DFT results

Measurements on ScN (Fm-3m) find a bulk modulus of 221 GPa (powder, synchrotron XRD in a diamond anvil cell to 53.9 GPa).
Q: What does GGA-PBEsol give for scandium nitride [F-43m, no. 216] (cell parameters taken from InN)?
A: The B<sub>0</sub> is 106 GPa.